Calculated properties

Calculations on 1T-HfS2 with HSE06+D3 yield a formation energy from the elements of -1.77 eV per atom.
With r2SCAN+rVV10, we obtain for the (10-11) surface plane of Ga3Te [R-3m] a surface energy γ of 0.58 J/m^2.
Calculations on the (010) surface of GeO [P212121] with DFT (r2SCAN) yield a surface energy γ of 0.26 J/m^2.
Calculations on Sc3Cu2Hg4 [P-6] with DFT (r2SCAN) yield a mass density of 10.31 g/cm³, an energy above the lowest-energy combination of other phases of 21 meV/atom, a cohesion energy of 2.75 eV per atom and a D(E_F) of 0.53 per eV per atom.
With hybrid DFT (HSE06), we obtain for zincblende SZn a volume of 20.0 Å³ per atom. Measurements on it find a volume of 19.09 Å³/atom (diffraction).
With a switching path (energies and Berry phases in r2SCAN), we obtain for KNaNb2O6 [Pm] an intrinsic ferroelectric switching field E_sw of 6.7 MV/cm.
Calculations on OS3Zn4 [P-43m] with Boltzmann equation in the hybrid HSE06 yield a ratio of coherences' conductivity κ_C to total lattice thermal conductivity at 300 K (Boltzmann equation, HSE06) of 1.67 %, an anisotropy factor κ_lat(max)/κ_lat(min) at T = 300 K from the BTE with the HSE06 hybrid functional of 1.00, a lattice thermal conductivity along the least conductive direction at 300 K (BTE, HSE06) of 21.12 W/(m K), a HSE06 mean relative line width of the phonon modes at 300 K from the Peierls-Boltzmann equation of 2.39 %, an orientationally averaged κ_ph at T = 300 K from the BTE with HSE06 force constants of 21.12 W/(m K) and a directionally averaged HSE06 κ_L at 300 K with 20 nm grains of 3.25 W/(m K).
Calculations on CuCrO4 [P-1] with r2SCAN+U yield a formation energy from the elements of -1.36 eV per atom.
With DFT (r2SCAN), we obtain for NbRhSb [Pnma] a reflectivity at 58.4 nm (TDDFT) of 16.41 %, a reflectivity at 30.4 nm (TDDFT) of 1.88 %, an absorption length at 58.4 nm (TDDFT) of 12.3 nm and an absorption length at 30.4 nm (TDDFT) of 9.7 nm.
Calculations on DyPt2Si [Pnma] with anisotropic Eliashberg theory in r2SCAN yield a T_c (anisotropic Eliashberg, r2SCAN) of 0.7 K.
With DFT (r2SCAN), we obtain for the (10-17) surface plane of C2Hf3Zr [R-3m] a surface energy γ of 2.44 J/m^2.
Calculations on Zn2ScSbO6 [R3] (temperature: 300, mass of: Zn, mass: 24.3) with Boltzmann equation in PET-MAD, on a structure that the potential relaxed and DFT didn't, with Zn's mass set to 24.3 yield an average κ_L at 300 K (MLIP, BTE, one element's mass modified) of 5.77 W/(m K), a phonon thermal conductivity κ_ph in the best heat-conducting direction at 300 K with the mass of one atomic species altered (Boltzmann transport, machine learning interatomic potential) of 5.82 W/(m K), a smallest principal value of the MLIP-based BTE lattice thermal conductivity tensor at 300 K with the mass of one element artificially altered of 5.68 W/(m K), a κ_L,max/κ_L,min at 300 K with the mass of one element altered (MLIP, BTE) of 1.02, a MLIP-BTE mean phonon thermal conductivity κ_ph at 300 K with no isotopic disorder and the atomic mass of one element replaced of 5.79 W/(m K) and an average phonon linewidth-to-frequency ratio at 300 K from the Boltzmann transport equation using a machine-learned potential with the mass of one element altered of 2.34 %.
Calculations on the (213) surface of Li2ZnSnTe4 [I-42m] with r2SCAN+rVV10 yield a surface energy γ of 0.48 J/m^2.
With r2SCAN+rVV10, we obtain for Cu9In11Se20 [I-4] an electron effective mass for density of states calculations of 2.67 m0, a m*_DOS,h of 2.90 m0, a smallest splitting between the lowest and next conduction bands near the conduction band minimum of 0.23 eV, an electron effective mass in the lightest direction of 0.98 m0, an electron effective mass in the heaviest direction of 1.08 m0 and an energy of the lowest opposite-spin conduction state above the conduction band minimum of 0.00 eV.
With r2SCAN+rVV10, we obtain for γ-Er2O7Si2 a shear modulus of 71 GPa and a Young's modulus of 184 GPa. In experiments on it, the Young's modulus is 144 GPa (polycrystal, nanoindentation).
Calculations on SnTeZr [P4/nmm] with DFT (r2SCAN) yield a hyperbolic bandwidth of 0.40 eV, a C* (CIE L*C*h) of 1, a CIE L* of 74.8, an a* (CIE 1976 L*a*b*) of 1, a b* value of 0.0 and a minimum plasma frequency over polarization directions of 0.81 eV.
Calculations on orthorhombic Mn3O8V2 (gap: own, wavelength: 496, thickness: 200) with r2SCAN+U with independent particles and r2SCAN+U's gap yield a polarization anisotropy of the absorption onset of 0.14 eV, an α at λ = 496 nm of 13.88 per μm, a theoretical maximum solar cell efficiency for a film 200 nm thick of 17.8 % and an IPA optical dielectric constant of 5.69.
With Meep, on r2SCAN, we obtain for Au5Sr2Zn5 [Cmmm] an extinction ratio of the wire grid at 248 nm of 15.6 dB and a transmission of the wire grid at 248 nm of 40 %.
Calculations on ilinskite (Cl3Cu5NaO8Se2) with r2SCAN+U yield a mass density of 4.05 g/cm³ and an energy above the lowest-energy combination of other phases of 10 meV/atom.
Calculations on Ga2SiTe [I-42d] with hybrid DFT (HSE06) yield a calculated smallest valence-to-conduction band separation at the same k-point of 1.56 eV.
Calculations on Lu3NiGa5 [P-62m] with r2SCAN, for the best-conducting or the mean polarisation (remark: above a zero of ε1 at 0.58 eV that is too damped to count) yield an energy ħω_pl of the lowest plasma resonance (highest-conductivity or mean polarisation) of 14.99 eV.
With DFT (r2SCAN), we obtain for InPd2Se3 [P-3m1] a volume of 21.2 Å³ per atom.
With G₀W₀@r2SCAN, we obtain for BaRu4Sb12 [Im-3] a G0W0 quasiparticle lifetime of electrons 2 eV above the Fermi level of 14.8 fs, an electron inelastic mean free path λ at 2 eV in the G0W0 approximation of 3.6 nm, an electron inelastic mean free path λ at 5 eV in the G0W0 approximation of 1.9 nm, a hot-hole lifetime at 2 eV (G0W0) of 4.1 fs and a G0W0 hole inelastic mean free path at 2 eV of 1.3 nm.
With r2SCAN with independent particles and r2SCAN's gap, where absorption reaches 1 per μm, we obtain for Zn2SiO4 [R-3] (gap: own, wavelength: 589, thickness: 500) (remark: 0.35 eV above the gap) a photon energy at α = 1 × 10⁴ cm⁻¹ of 3.84 eV.
Calculations on HfS3 [P21/m] (temperature: 300) with Boltzmann equation in the hybrid HSE06+D3 yield an orientationally averaged κ_ph at T = 300 K from the BTE with HSE06 force constants of 13.96 W/(m K), a lattice thermal conductivity along the least conductive direction at 300 K (BTE, HSE06) of 2.28 W/(m K), an anisotropy factor κ_lat(max)/κ_lat(min) at T = 300 K from the BTE with the HSE06 hybrid functional of 11.51, a HSE06 mean relative line width of the phonon modes at 300 K from the Peierls-Boltzmann equation of 0.92 % and a ratio of coherences' conductivity κ_C to total lattice thermal conductivity at 300 K (Boltzmann equation, HSE06) of 0.64 %.
Calculations on B2O6Pb3 [P-1] with hybrid DFT (HSE06) yield a calculated smallest valence-to-conduction band separation at the same k-point of 3.21 eV and a calculated band gap including spin-orbit coupling of 3.05 eV.
Calculations on In3O6Sn [R-3] with Boltzmann equation in r2SCAN (remark: without scattering by electrons; metallic, and in good metals electrons carry most of the heat; the lattice part leaves out scattering by electrons, so may be too high) yield a r²SCAN Wiedemann-Franz electronic thermal conductivity κ_el at 300 K of 44.00 W/(m K), a max/min LTC anisotropy at 300 K (DFT-r2SCAN + BTE) of 1.21, a r2SCAN BTE phonon thermal conductivity κ_ph in the direction of poorest heat conduction at 300 K of 3.96 W/(m K) and an orientationally averaged κ_lat at 300 K from r2SCAN of 4.5 W/(m K).
With r2SCAN+D4, we obtain for Bi4STe5 [Cm] (remark: without LO-TO splitting) a highest phonon wavenumber at q = 0 (without LO–TO splitting) of 208 1/cm.
With r2SCAN+rVV10, we obtain for the (2 1 0) surface plane of wurtzite-derived orthorhombic N2SnZn [Pna2_1] a surface energy γ of 1.89 J/m^2.
Calculations on CdCu2GeSeTe3 [Cm] with hybrid DFT (HSE06) yield a formation energy from the elements of -0.33 eV per atom.
With DFT (r2SCAN), we obtain for Y5HfIr6 [Cmmm] a net magnetic moment μ of 0.00 μB per atom.
Calculations on K2AlF5 [P4/mmm] with DFT (r2SCAN) yield a mass density of 2.59 g/cm³, an energy above the lowest-energy combination of other phases of 10 meV/atom and a cohesion energy of 4.73 eV per atom. Measurements on K2AlF5 (K2AlF5-2, orthorhombic Pbcn) find a density of 2.959 g/cm³ (single crystal, 293 K, X-ray density, single-crystal X-ray diffraction).